{"compound": "T′-phase Nd₂CuO₄", "system": "using the r²SCAN-relaxed structure", "method": "r2SCAN with independent particles and HSE06's gap", "electronic permittivity": 5.07}
{"compound": "pyrite-type OsSe₂", "method": "LAK", "lattice constant a [Å]": 6.045, "measured": "a = 5.945 Å (pyrite type)"}
{"compound": "marcasite-type RuSb2", "space_group": "Pnnm", "system": "on the r2SCAN structure", "method": "HISS", "calculated least direct gap [eV]": 1.12, "measured": "smallest direct gap = 0.79 eV (orthorhombic marcasite-type, single crystal, along c, infrared reflectivity)"}
{"compound": "K₂AgVS₄", "space_group": "Fddd, #70", "system": "based on the r²SCAN-rVV10 crystal structure", "method": "PBE0", "calculated least direct gap [eV]": 3.13}